First-principles data

1. B4SbP3 (#215), neutral P-site vacancy, periodic cell with 32 atoms: PBE+D3 total spin magnetic moment of the cell 0.917 μ_B, highest spin magnetic moment among all atomic sites 0.074 μ_B
2. KCl, (110)-oriented film, film thickness ~9 Å: PBE calculated band gap 4.3 eV
3. Tc (Fm-3m): PBE V/N 14 Å³/atom; vs observed: Tc (P63/mmc): volume = 14.30 Å³/atom (diffraction)
4. HfZrO4(001) slab (#14), film 5.3 angstroms in thickness: PBE E_vac − E_VBM 6.7 eV
5. AlAs, (110)-oriented film, film thickness ~8 Å: HSE06 E_vac − E_VBM 5.9 eV
6. MgInAlO4 (#160), neutral Mg on the Al site, 28 atoms per supercell, pure elements as reference: PBEsol formation energy 3.1 eV
7. MnGaGe (P4/nmm), (001) surface, 17.6 Å film: PBEsol work function φ 4.8 eV
8. Li4MgHg3 (Im-3m): PBE longitudinal sound speed in the polycrystalline material 2.679 km s⁻¹, polycrystalline shear wave velocity 1.492 km s⁻¹, elastic Debye temperature θD 187.1 K